Compound; Space group; Case; Method; Remark; Maximum zone-center phonon frequency (no LO-TO splitting) [cm^-1]; measured
W3VCN3; P3m1, No. 156; -; PET-MAD-S 1.6 (machine-learned potential); without LO-TO splitting; 656; -
alpha-quartz silica; -; (0001) biaxial strain, ε_∥ = +2.25%, ε_⊥ = 0; Tersoff (force field); without LO-TO splitting; 1196; unstrained SiO2 (P3221): highest zone-centre phonon = 1157 cm⁻¹ (1.5 K, infrared reflectivity fit)
GaBP2; P-4m2, No. 115; -; PET-OMAD-S (machine-learned potential); without LO-TO splitting; 663; -
TiSnPb2O6; P4mm, No. 99; -; DFT-PBE; without LO-TO splitting; 723; -
BN; P-6m2; at 0.5 GPa; rev-vdW-DF2; without LO-TO splitting; 1347; BN (hexagonal, AA' stacking, P63/mmc) at ambient pressure: highest zone-centre phonon = 1366 cm⁻¹ (Raman spectroscopy)
Al3BN4; P-43m, No. 215; (001) biaxial strain, ε = +1.2%; DFT-PBEsol; without LO-TO splitting; 754; -
Ga3PAsSb; P3m1, No. 156; using the In3PAsSb cell parameters; DFT (LDA); without LO-TO splitting; 273; -
bismuth scandate; Pm-3m, No. 221; under an applied pressure of 5 GPa; DFT-PBEsol; without LO-TO splitting; 703; -